crystal, symmetry, system, expt., theory, remark, highest-frequency Γ mode without LO–TO splitting [cm⁻¹]
La2Rh6BC, Fm-3m, -, -, MACE-MPA-0 (machine-learned potential), without LO-TO splitting, 492
PtGe, P213, -, -, PET-OMAD-S (machine-learned potential), without LO-TO splitting, 192
InZrLu₂O, P4/mmm, -, -, MACE-MPA-0 (machine-learned potential), without LO-TO splitting, 301
Bi₂MgSrRb₂, P4̄m2, -, -, r²SCAN, without LO-TO splitting, 178
RuHf₂N₃, I4/mmm, -, -, PBEsol, without LO-TO splitting, 736
SnHf₃O₈, P4̄3m, -, -, PBEsol, without LO-TO splitting, 713
HgSnSe₂, P6₃mc, -, -, rVV10, without LO-TO splitting, 178
InCu₂Mg₃, P4/mmm, -, -, MACE-MPA-0 (machine-learned potential), without LO-TO splitting, 244
InAuNi₂, P4/mmm, -, -, PBEsol, without LO-TO splitting, 227
GeSbTe₃, R3m, uniaxial strain ∥ [11̄00]: -2.4%, -, LDA, without LO-TO splitting, 188
MgSiO3, R3c, at 3 GPa, "MgSiO3 (R-3) at ambient pressure: highest zone-centre phonon = 802 cm⁻¹ (powder, 293 K, Raman spectroscopy)", r²SCAN, without LO-TO splitting, 873
Ta₆BSi₂, P6̄2m, -, -, MACE-MPA-0 (machine-learned potential), without LO-TO splitting, 428
In₄NSb₃, R3m, -, -, PET-OMAD-S (machine-learned potential), without LO-TO splitting, 485
ZrSn2S4Se2, P3m1, at 4 GPa, -, r2SCAN+D3(BJ), without LO-TO splitting, 366
As4Se3, R-3m, at 3 GPa, -, LDA, without LO-TO splitting, 264
Cu₂BaGeSe₄, I222, -, -, PET-MAD-S 1.6+D3(BJ) (machine-learned potential), without LO-TO splitting, 274